Calculated properties

4H-SiC [#186], biaxially strained by +1.5% in the (0001) plane / PET-OMat-S (machine-learned potential) / energy relative to the unstrained cell: 8.220 meV/atom / mean in-plane stress, positive in tension: 8.098 GPa
cubic CaTiO₃ [#221], under 1.5 GPa / GGA-PBEsol / electron effective mass: 0.53 m_e
ordered Sn₀.₅Ge₀.₅C [#8] / optB88-vdW / electron effective mass: 0.18 m_e
InMo₃ [#225] / DFT-LDA / density of states within about 0.2 eV of the Fermi level: 0.812 states/eV per atom / mean Fermi velocity: 3.845 10⁵ m/s
TiTa [#221] / PET-MAD-S 1.6 (machine-learned potential) / energy relative to the P-6m2 structure: -31.17 meV/atom
Mn₂FeNi [#123], biaxially strained by -0.75% in the (100) plane / GGA-PBEsol / lattice constant c: 5.553 Å / density: 8.334 g/cm³ / mean distance to the nearest neighbour: 2.430 Å / shortest distance from Ni to its first shell of neighbours: 2.460 Å / longest distance from Ni to its first shell of neighbours: 2.460 Å / strain normal to the (100) plane: 1.032 %
TaNbMo₂S₈ [#6], uniaxially strained by -2.4% along [010] / rev-vdW-DF2 / density of states within about 0.4 eV of the Fermi level: 0.508 states/eV per atom
ZrTa₆C₇ [#166], under 16 GPa / GGA-PBEsol / change in volume: -4.361 %
K2RbBiF6 [Fm-3m] / GGA-PBEsol / volume: 22.7 Å³/atom
PbZnTiO₄ [#107] / SCAN (remark: doubtful: it includes the strain energy of another functional's geometry) / formation energy: -1.86 eV/atom
InAl₅P₂As₄ [#25] / SCAN (remark: doubtful: it includes the strain energy of another functional's geometry) / formation energy: -0.58 eV/atom
Cs₄NiAu₆Ge₂ [#166] / GGA-PBE / largest spin moment on one atom: 0.000 μB
HgI [#221] / rSCAN (remark: doubtful: it includes the strain energy of another functional's geometry) / energy relative to the I4/mmm structure: 313.1 meV/atom
TlSbSeTe [Pmm2], on the lattice of TlSbSTe / DFT-LDA (remark: doubtful) / density of states within about 0.4 eV of the Fermi level: 0.429 states/eV per atom
ordered Mg₀.₂₅Zn₀.₇₅S [#31] / GGA-PBEsol / lattice constant a: 3.831 Å / lattice constant b: 13.38 Å / lattice constant c: 6.248 Å / density: 3.617 g/cm³ / mean distance to the nearest neighbour: 2.334 Å
Si₂CGe [#122], biaxially strained by +2% in the (001) plane / GFN1-xTB (tight binding) (remark: doubtful) / hole mass (harmonic mean over directions): 0.617 m_e
Au₂Ga₂SSe₃ [#156] / PBE+D3(BJ) / volume: 22.0 Å³/atom
Ba₂MgCl₄I₂ [#139], under 1 GPa / DFT-LDA / calculated smallest direct gap: 3.397 eV
α-quartz SiO₂ / PBE0 / calculated smallest direct gap: 8.751 eV [experiment: SiO2 (P42/mnm): optical gap = 8.75 eV (single crystal, 290 K, optical absorption threshold)]
InGaAlP₃ [#156], biaxially strained by -2% in the (0001) plane / GFN1-xTB (tight binding) / volume: 22.6 Å³/atom
RuNbO₄ [#65], uniaxially strained by +2.4% along [010] / GGA-PBEsol / density of states within about 0.2 eV of the Fermi level: 0.756 states/eV per atom / energy relative to the unstrained cell: 7.275 meV/atom / uniaxial stress, positive in tension: 8.641 GPa
2H-GaP / r²SCAN (remark: doubtful) / electron effective mass: 0.19 m_e [experiment: GaP (F-43m): electron mass = 0.25 m_e (n-type, cyclotron mass, B along [100], pulsed-field cyclotron resonance)]
ordered Hf₀.₇₅Zr₀.₂₅O₂ [#38], biaxially strained by +0.75% in the (001) plane / GGA-PBE / lattice constant a: 3.625 Å / lattice constant b: 7.246 Å / lattice constant c: 10.45 Å / density: 9.129 g/cm³ / mean distance to the nearest neighbour: 2.074 Å / shortest distance from Hf to its first shell of neighbours: 2.069 Å
α-VSO₅, collinear AFM, moments changing sign from one (100) plane to the next / PBE+U / largest spin moment on one atom: 1.057 μB
SnGe₂SiO₈ [#10], biaxially strained by -1% in the (001) plane / MACE-MPA-0 (machine-learned potential) / volume: 9.9 Å³/atom
TaCrSiC [#164], under 15 GPa / LAK / density of states within about 0.2 eV of the Fermi level: 0.617 states/eV per atom
WMoS₂Se₂ [#187], biaxially strained by -4.5% in the (0001) plane / MACE-MPA-0+D3(BJ) (machine-learned potential) / volume: 18.0 Å³/atom
In4P3N [P-43m], +0.8% biaxial strain in the (001) plane / GFN1-xTB (tight binding) / energy relative to the unstrained cell: 0.775 meV/atom / mean in-plane stress, positive in tension: 0.641 GPa
In₆PAs₄Sb [#6], biaxially strained by +2% in the (001) plane / GGA-PBE / energy relative to the unstrained cell: 7.296 meV/atom / mean in-plane stress, positive in tension: 1.879 GPa
HfSi2C2Sn [P3m1] / PET-MAD-S 1.6 (machine-learned potential) / formation energy: 0.11 eV/atom
ScAlO₃ [#155], uniaxially strained by -2% along [0001] / GGA-PBEsol / calculated smallest direct gap: 4.264 eV
TiNb₂Mo₅ [#8] / r²SCAN / density of states within about 0.2 eV of the Fermi level: 0.656 states/eV per atom